PdP2 (Cmmm) by r2SCAN => average volume per atom 18 Å3/atom
KMn2SbSe (I4mm) by r2SCAN => average volume per atom 27 Å3/atom
AsOCl (P21/c) by r²SCAN+D4 => average volume per atom 22 Å3/atom
PdP₂O₆ (Pmna) by r2SCAN => average volume per atom 14 Å3/atom; vs experimental value: volume 13.41 Å³/atom (diffraction)
SnCsBr₂Cl (Pmc2₁) by r²SCAN+rVV10 => average volume per atom 36 Å3/atom
rock-salt GeS (Fm-3m) by r2SCAN => average volume per atom 20 Å3/atom; vs experimental value: GeS (Pnma): volume 20.48 Å³/atom (diffraction)
GaMg₃ (P6₃/mmc) by r2SCAN => average volume per atom 20 Å3/atom
TiO2 (Cmmm) by r2SCAN => average volume per atom 11 Å3/atom; vs experimental value: TiO2 (P42/mnm): volume 10.38 Å³/atom (diffraction)
Y2Cu2SnSi (P3m1) by r2SCAN => average volume per atom 20 Å3/atom
In₈MgSr (P4/m) by r2SCAN => average volume per atom 27 Å3/atom
CaSiP₂ (P2₁2₁2₁) by r2SCAN => average volume per atom 21 Å3/atom
Li₅NaSb₂ (R3m) by r2SCAN => average volume per atom 19 Å3/atom
Sn₂BiTe₂ (R3m) by r2SCAN => average volume per atom 32 Å3/atom
BiTlF₄ (R-3m) by r2SCAN => average volume per atom 18 Å3/atom
HfNCl (P4/nmm) by r²SCAN+rVV10 => average volume per atom 17 Å3/atom
BaMg2P2 (I4/mmm) by r2SCAN => average volume per atom 24 Å3/atom
LaAgSn2 (P4/mmm) by r2SCAN => average volume per atom 26 Å3/atom
MgAl2S4 (R-3m) by r²SCAN+rVV10 => average volume per atom 21 Å3/atom; vs experimental value: MgAl2S4 (Pnma): volume 19.10 Å³/atom (diffraction)
InRbO₂ (R-3m) by r²SCAN+rVV10 => average volume per atom 15 Å3/atom
LaTaON2 (Imma) by HSE06 => average volume per atom 13 Å3/atom
NbTaK₂O₆ (Cm), nonmagnetic calculation by r2SCAN => average volume per atom 13 Å3/atom
Zr2Cu (I4/mcm) by r²SCAN+rVV10 => average volume per atom 19 Å3/atom; vs experimental value: Zr2Cu (I4/mmm): volume 19.33 Å³/atom (diffraction)
InGe₂Br₄F₃ (P-6m2) by rev-vdW-DF2 => average volume per atom 26 Å3/atom
β-AlLi by r2SCAN => average volume per atom 16 Å3/atom
PoS₂ (P-3m1) by r²SCAN+D4 => average volume per atom 26 Å3/atom
In4Te3SeCl4 (Pm) by r²SCAN+rVV10 => average volume per atom 32 Å3/atom
MnSbTe₂I (P3m1) by r²SCAN+rVV10 => average volume per atom 32 Å3/atom
Ir₂TaB₂ (Cc) by r2SCAN => average volume per atom 11 Å3/atom
Pd₃BaTe₂ (P321) by rev-vdW-DF2 => average volume per atom 27 Å3/atom
BiLi₆KO₆ (R-3m) by HSE06 => average volume per atom 11 Å3/atom; vs experimental value: volume 10.65 Å³/atom (293 K, diffraction)
Au₂NaK₃As₂ (P2₁/m) by r²SCAN+rVV10 => average volume per atom 27 Å3/atom
YBi(PO4)2 (I-4m2) by r2SCAN => average volume per atom 13 Å3/atom